Computed values

When B1 strontium monoxide(001) (10.3 Å film) is calculated with PBE+D4, the ionization potential is 3.5 eV.
When VLi6Br2Cl6 (space group Fm-3m) is calculated with DFT (r2SCAN), the calculated band gap is 2.6 eV.
When RuHfSr2O6(100) (space group I4/m) (8.5 Å film) is calculated with DFT-PBE, the surface energy is 1.2 J/m².
When N_C (site 1 of 7) in Si8C7Ge (space group Pm) (14.3% N) is calculated with DFT (r2SCAN), the density of states within about 0.4 eV of the Fermi level is 0.157 states/eV per atom.
When Cd substituting for Cu in AgCu (space group P4/nmm) (25% Cd) is calculated with DFT-PBEsol, the density of states within about 0.4 eV of the Fermi level is 0.277 states/eV per atom.
When a sheet of GeSe (germanium(II) selenide) is calculated with LDA+SOC, the ionization potential is 4.8 eV.
When a sheet of alpha-platinic oxide (space group P-3m1) (1 layer) is calculated with HSE06@PBE, the calculated band gap is 3.3 eV. In experiments on PtO2 (P-3m1), the band gap is 1.3 eV (film, optical).
When MoW2Ta2 (space group I4mm) (under +3% of biaxial strain in the (001) plane) is calculated with DFT-PBE, the lattice constant a is 3.319 Å and the lattice constant c is 15.79 Å.